First-principles data

1. SnHf2GeO8 [I-4m2]: TASK harmonic average of the effective mass of holes over crystal directions 1.569 m_e
2. ZnN6 [C2]: r2SCAN distance from nitrogen to the furthest atom in its first coordination sphere 1.222 Å
3. Zn3SSe2 [I-4m2], +0.8% isotropic strain within the (001) plane: PBEsol energy difference ΔE with respect to the unstrained lattice 0.442 meV/atom, average in-plane stress (tensile positive) 0.652 GPa
4. monoclinic Ag2CO3, shear strain of +0.75% between the [001] and [010] directions: r2SCAN energy difference ΔE with respect to the unstrained lattice 0.054 meV/atom, tangential stress 0.190 GPa
5. BaLaCuS2Se [Cmcm]: vdW-DF2 volume per atom 28.9 Å³ per atom
6. InN [P-6m2]: LDA (remark: without LO-TO splitting) maximum zone-center phonon frequency (no LO-TO splitting) 308 1/cm [measured: InN (F-43m): highest zone-centre phonon 457 cm⁻¹ (film, Raman scattering)]
7. TiPt2In [P4/mmm], on the lattice of ScPt2In: PBEsol D(E) averaged from about 0.2 eV below to about 0.2 eV above EF 0.702 states/eV per atom, mean carrier speed at the Fermi energy 3.373 10⁵ m/s, Drude ħω_p (rms average over x, y and z) 3.928 eV, ħω_p,ab 4.082 eV, Drude plasma energy ħω_p along the c axis 3.600 eV, ⟨ρλ⟩ (orientational average) 13.66 10⁻¹⁶ Ω m²
8. SnGe4C [I-4m2], at a pressure of 2 GPa: HSE06 lowest q = 0 optical phonon frequency ν_opt (minus sign if imaginary) 55.89 1/cm
9. InNi2Ta [Fm-3m]: PBEsol D(E) averaged from about 0.2 eV below to about 0.2 eV above EF 0.574 states/eV per atom, mean carrier speed at the Fermi energy 3.607 10⁵ m/s, shear modulus (VRH average) 60.31 GPa, polycrystalline Young's modulus (Hill) 164.1 GPa, c11 234.7 GPa, c12 176.9 GPa
10. PdP2O6 [Pmna], uniaxial [100] strain of +3%, laterally clamped: PBEsol computed minimum direct energy gap 1.775 eV
11. LiCo2Si [Fm-3m], on the lattice of MnCo2Si: r2SCAN (remark: without LO-TO splitting) maximum zone-center phonon frequency (no LO-TO splitting) 493 1/cm
12. Cd3ZnS3Se [P3m1], at a pressure of 1 GPa: r2SCAN volume per atom 24.3 Å³ per atom
13. Li5PO [P4/mmm]: MS0 harmonic average of the effective mass of holes over crystal directions 0.403 m_e
14. MgLa2SiO6 [I4/m], +1.2% biaxial strain in the (001) plane: r2SCAN (remark: without LO-TO splitting) maximum zone-center phonon frequency (no LO-TO splitting) 764 1/cm
15. ZnSn2CdTe4 [C2/m]: HSE06 computed band gap Eg 0.00 eV
16. SnAu3AgSb [Pmm2]: rMS-RPBEl (remark: doubtful: it includes the strain energy of another functional's geometry) formation energy referenced to the P4mm phases of Ag4SnSb and Au4SnSb -39.44 meV/atom